Simulation summary

[HSE] orthorhombic WMnO4 in Cmmm, orthorhombic: mean atomic volume = 12 Å3/atom; vs expt.: WMnO4 (P2/c): volume = 11.50 Å³/atom (diffraction)
[r²SCAN] Si in Cmmm: average DOS within approximately ±0.4 eV of the Fermi level = 0.342 states/eV per atom, maximum zone-centre phonon frequency ω_max of the modelled cell = 343.8 1/cm
[GGA-PBEsol] trigonal copper germanium telluride in P31m, trigonal: compression modulus = 56 GPa
[optPBE-vdW] trigonal Mo3S5Se in P3m1, trigonal: ΔHf = -0.9 eV/atom
[AK13] half-Heusler HfIrSb: electron band mass = 0.19 m_0
[GGA-PBEsol] rhombohedral LaPdNiZn in R3m, rhombohedral: mean atomic volume = 19 Å3/atom
[PET-OMat-S (machine-learned potential)] tetragonal CaNb2Ru3 in P4/mmm, tetragonal: compression modulus = 152 GPa
[DD-RSH-CAM] monoclinic NaLi3Sr2Te4 in Cm, monoclinic: theoretical minimum direct band gap = 3.996 eV
[HISS] tetragonal magnesium indium selenide in I-42m, tetragonal: lowest zone-centre optic mode frequency (negative when imaginary) = 68.92 1/cm
[r²SCAN] MnGa in Cmcm, +3.6% shear strain between [100] and [010] (remark: without LO-TO splitting): highest-frequency Γ mode without LO–TO splitting = 258 1/cm
[HSE06+BSE] monoclinic KAlTe2 in C2, monoclinic: ground-state direct-exciton binding energy = 0.829 eV
[CHGNet 0.3.0 (machine-learned potential)] trigonal CdIr2Sn2 in P-3m1, trigonal, +3% (0001) biaxial strain: energy difference ΔE with respect to the unstrained lattice = 5.262 meV atom⁻¹, average of the two in-plane principal stresses (tension taken as positive) = 1.357 GPa
[r²SCAN] rhombohedral BaZn3Si in R3m, rhombohedral: ΔHf = -0.1 eV/atom
[PET-OMAD-S (machine-learned potential)] orthorhombic InAl5As6 in C222, orthorhombic: compression modulus = 65 GPa
[HSE] tetragonal EuSb2O4I in P4/mmm, tetragonal: ΔHf = -1.7 eV/atom
[CAM-B3LYP] trigonal Sn2TiO4 in P-3m1, trigonal: theoretical minimum direct band gap = 5.690 eV, shear modulus (VRH average) = 24.16 GPa, modulus of elasticity (Hill average) = 65.61 GPa, C11 = 86.70 GPa, C12 = 56.68 GPa, C13 = 65.91 GPa; vs expt.: Sn2TiO4 (P42/mbc): band gap = 1.5 eV (powder, surface photovoltage spectroscopy)
[HISS+SOC] rhombohedral GaB3N3As in R3m, rhombohedral, cell parameters taken from AlB3N3As: theoretical band gap = 0.0 eV
[HSE] rhombohedral CdSiN2 in R-3m, rhombohedral, cell parameters taken from CdCN2: average DOS within approximately ±0.2 eV of the Fermi level = 0.088 states/eV per atom
[DFT-LDA] AgAuNi10 in C2/m: average DOS within approximately ±0.4 eV of the Fermi level = 1.593 states/eV per atom, spin polarization ratio near the Fermi energy = -55.32 %, largest local spin magnetic moment μ_spin = 0.542 Bohr magnetons
[PET-OMat-S (machine-learned potential)] Ga7NAs6 in R3: ΔHf = -0.3 eV/atom
[LAK] tetragonal MgLuNS in P4/mmm, tetragonal: mh* (harmonic average over directions) = 0.366 m_0
[PET-MAD-S 1.6 (machine-learned potential)] hexagonal scandium monosulfide in P63/mmc, hexagonal (remark: without LO-TO splitting): highest-frequency Γ mode without LO–TO splitting = 312 1/cm
[r2SCAN+D3(BJ)] trigonal Ga6Se5S in P3m1, trigonal, uniaxially strained by +2.4% along [1-100], zero transverse strain (remark: without LO-TO splitting): highest-frequency Γ mode without LO–TO splitting = 323 1/cm
[PET-OMAD-S (machine-learned potential)] hexagonal molybdenum monoarsenide in P-6m2, hexagonal (remark: without LO-TO splitting): highest-frequency Γ mode without LO–TO splitting = 288 1/cm